Q: What does AM05 give for Cs2SiH6 (#225)?
A: The V/N is 16.9 Å^3/atom.

Task: estimate the HSE06 result for ordered PbGe0.25Sn0.75 (#215).
Answer: V/N 36.7 Å^3/atom

Q: What does HSE06 give for Nb2FePtSn2 (I-42d) (-1.5% biaxial strain in the (100) plane)?
A: The V/N is 18.3 Å^3/atom.

Task: estimate the GGA-PBEsol result for C2Si3 (#12).
Answer: V/N 12.0 Å^3/atom

Task: estimate the HSE06 result for LiGaSSe (#24) (under biaxial strain of -1% in the (010) plane).
Answer: V/N 21.4 Å^3/atom

Q: What does HISS give for Ga3BNAs3 (#25)?
A: The V/N is 16.9 Å^3/atom.

Q: What does r²SCAN give for titanium (Ti) (#72)?
A: The V/N is 17.3 Å^3/atom.
In the lab, Ti (P63/mmc) shows a volume of 17.66 Å³/atom (diffraction).

Task: estimate the WC result for KAuC2 (#131) (under biaxial strain of -2.4% in the (001) plane).
Answer: V/N 23.9 Å^3/atom